DFT results

1. CsHO [Cmc2_1]: PBEsol mean electronic dielectric constant ε∞ 3.119, mean long-wavelength refractive index 1.766
2. CsRbNaIrCl6 [F-43m]: LDA (remark: doubtful) mean electronic dielectric constant ε∞ 3.321, mean long-wavelength refractive index 1.822
3. CuMgZnAlTe4 [I-4]: r²SCAN mean electronic dielectric constant ε∞ 7.290, mean long-wavelength refractive index 2.700
4. Ca2HgZnSe4 [R3m]: PBEsol (remark: doubtful) mean electronic dielectric constant ε∞ 6.898, mean long-wavelength refractive index 2.626
5. Na4Be4As3P [Imm2]: PBEsol (remark: doubtful) mean electronic dielectric constant ε∞ 8.121, mean long-wavelength refractive index 2.850
6. Cs5HBr3F [Cm]: r²SCAN mean electronic dielectric constant ε∞ 2.514, mean long-wavelength refractive index 1.586
7. GaAsSSe3 [P1], fixed GaPSSe3 cell: PBEsol (remark: doubtful) mean electronic dielectric constant ε∞ 9.433, mean long-wavelength refractive index 3.071
8. BaSe3 [P4/mbm]: HLE16 (remark: doubtful) mean electronic dielectric constant ε∞ 10.51, mean long-wavelength refractive index 3.242
9. MgLuNS [P4/mmm], fixed MgScNS cell: r²SCAN (remark: doubtful: two programs disagree under PBEsol) mean electronic dielectric constant ε∞ 7.377, mean long-wavelength refractive index 2.716
10. Li3VSe2Te2 [Cmm2]: PBEsol (remark: doubtful) mean electronic dielectric constant ε∞ 4.501, mean long-wavelength refractive index 2.122
11. cubic KTaO3, uniaxial strain ∥ [001]: -1.2%: LDA mean electronic dielectric constant ε∞ 5.486, mean long-wavelength refractive index 2.342, optical anisotropy Δn (ne − no) -0.009 [experiment: unstrained KTaO3 (Pm-3m): electronic permittivity = 4.3 (single crystal, infrared reflectivity); unstrained KTaO3 (cubic perovskite, Pm-3m): refractive index = 2.24 (single crystal, paraelectric phase)]
12. KAuSeS [Pmc21]: PBEsol+D3(BJ) (remark: doubtful) mean electronic dielectric constant ε∞ 7.287, mean long-wavelength refractive index 2.700
13. Ba2GeS2Se2 [P2_1/m]: r²SCAN mean electronic dielectric constant ε∞ 4.925, mean long-wavelength refractive index 2.219
14. K2HgCl4 [C2/m]: PBEsol mean electronic dielectric constant ε∞ 3.146, mean long-wavelength refractive index 1.774
15. RbH2I [Pmmn]: r²SCAN mean electronic dielectric constant ε∞ 2.335, mean long-wavelength refractive index 1.528
16. K2HfBr6 [C2/m]: r²SCAN mean electronic dielectric constant ε∞ 3.134, mean long-wavelength refractive index 1.770